La2CsI5 (P4/mbm) by HSE06+D3 → volume 39 Å³/atom
GaNiNaF6 (P312) by r²SCAN+U → volume 12 Å³/atom
Al3Ti5N (P6_3/mcm) by r2SCAN → volume 15 Å³/atom
MgCuI3 (R-3m) by r²SCAN+rVV10 → volume 31 Å³/atom
ThCr2Si2-type Co2TlS2 (I4/mmm) by r2SCAN → volume 19 Å³/atom; vs experiment: volume = 18.13 Å³/atom (diffraction)
YK5O4 (I-42m) by r2SCAN → volume 21 Å³/atom
TcRe3 (P6_3/mmc) by r2SCAN → volume 15 Å³/atom
WCrOF4 (P-1) by r²SCAN+U → volume 12 Å³/atom
PdGeF6 (R-3) by HSE06 → volume 13 Å³/atom
CsNa(OH)2·4H2O (P4mm) by r²SCAN+rVV10 → volume 9 Å³/atom
Ca3SiH2 (Cmcm) by r²SCAN+rVV10 → volume 20 Å³/atom
YDy2O4I (Cmcm) by PBE → volume 18 Å³/atom
BiPO4 (I41/amd) by r2SCAN → volume 13 Å³/atom; vs experiment: BiPO4 (P21/m): volume = 13.44 Å³/atom (diffraction)
NiRhO5P (C2/c) by r²SCAN+U → volume 11 Å³/atom
SnP2O6Cl2 (P-3) by r²SCAN+rVV10 → volume 19 Å³/atom
PbGd3C (Pm-3m) by r2SCAN → volume 25 Å³/atom